[r2SCAN] Na2MoO4 [Fd-3m]: average volume per atom = 13.3 Å^3/atom [expt.: volume 13.50 Å³/atom (298 K, diffraction)]
[r2SCAN] Ag2CuPS4 [I-4]: G = 14 GPa, E = 38 GPa